crystal  space group  case  observed  theory  remark  result
HfPdNi2Si4  Pm  -1.2% uniaxial strain along [001]  -  DFT (PBEsol)  -  a-axis lattice constant 5.333 angstrom; unit-cell edge length b 3.679 angstrom; c lattice constant 5.635 angstrom; crystal density 7.903 g cm⁻³; mean nearest-neighbor separation 2.359 angstrom; shortest center-to-vertex distance in the Pd coordination polyhedron 2.478 angstrom
anatase (TiO<sub>2</sub>)  -  uniaxial strain ε = -1.5% along [100]  -  DFT (PBEsol)  -  median photon energy of the optical transitions 5.424 eV; E(ε) − E(0) 1.987 meV/atom; uniaxial stress (+ tensile, − compressive) -3.564 GPa
Na2AuCoO4  Pm  -2% biaxial strain in the (100) plane  -  DFT (r2SCAN)  -  net magnetic moment μ 0.00 μ_B/atom
BeCaSe<sub>2</sub>  I-42d  -  -  PET-OMat-S (machine-learned potential)  -  elastic stiffness c11 112.1 GPa; elastic stiffness c12 43.63 GPa; elastic stiffness c13 35.55 GPa; elastic stiffness c33 28.21 GPa; elastic stiffness c44 21.71 GPa
Pd<sub>2</sub>Ag<sub>6</sub>Ru  Immm  constrained to the RuPd<sub>2</sub>Pt<sub>6</sub> lattice  -  DFT (PBEsol)  doubtful  electronic DOS in a window of about ±0.2 eV centered on the Fermi energy 0.784 states/eV per atom; maximum site-projected spin moment 1.220 Bohr magnetons
HfPb<sub>2</sub>S<sub>4</sub>  Pbam  -  -  hybrid DFT (HSE06)  -  theoretical E<sub>g</sub> (direct) 2.093 eV
AlPt<sub>6</sub>Zr  P4/mmm  -  -  DFT-LDA  -  electronic DOS in a window of about ±0.2 eV centered on the Fermi energy 0.513 states/eV per atom
CuFeS2  I-4  -  CuFeS2 (chalcopyrite, tetragonal, I-42d): ordered moment = 3.57 μB (for Fe, 4.2 K, powder neutron diffraction)  DFT (r2SCAN)  -  maximum site-projected spin moment 3.254 Bohr magnetons
Ir<sub>5</sub>Cr  Cmmm  uud spin arrangement  -  DFT (PBEsol)  doubtful  maximum site-projected spin moment 0.027 Bohr magnetons
SnPbO<sub>3</sub>  R-3  uniaxial strain ε = +4.5% along [1-100]  unstrained SnPbO3 (Fd-3m): band gap = 2.8 eV (powder, UV-vis diffuse reflectance)  hybrid DFT (HSE06)  -  theoretical E<sub>g</sub> (direct) 4.211 eV
AlCoNbLi  F-43m  -  -  SG4  -  elastic stiffness c44 117.1 GPa; median photon energy of the optical transitions 2.152 eV; Voigt-Reuss-Hill Poisson ratio ν<sub>VRH</sub> 0.231; longitudinal sound velocity v<sub>l</sub> (polycrystalline) 6.936 km/s; v<sub>t</sub> (polycrystal) 4.101 km/s; Debye characteristic temperature from elastic data 578.1 K
Ge<sub>2</sub>SnCl<sub>7</sub>F  Cm  -  -  r2SCAN+rVV10  -  V/N 25.2 Å³/atom
SnSi<sub>6</sub>C<sub>3</sub>Ge<sub>4</sub>  Cm  uniaxial strain ε = +1.5% along [100]  -  DFT-LDA  -  electronic DOS in a window of about ±0.4 eV centered on the Fermi energy 0.190 states/eV per atom
Sc4CPb2  I4/mmm  -  -  WC  -  ΔE<sub>f</sub> -0.70 eV atom⁻¹
CoFe<sub>2</sub>Mn  I4/mmm  -  -  RPA@PBEsol  doubtful: it includes the strain energy of another functional's geometry  ΔE<sub>f</sub> 0.09 eV atom⁻¹
C5H5BrClN  Pca21  -  -  DFT (r2SCAN)  doubtful  directionally averaged hole effective mass (harmonic mean) 4.453 m₀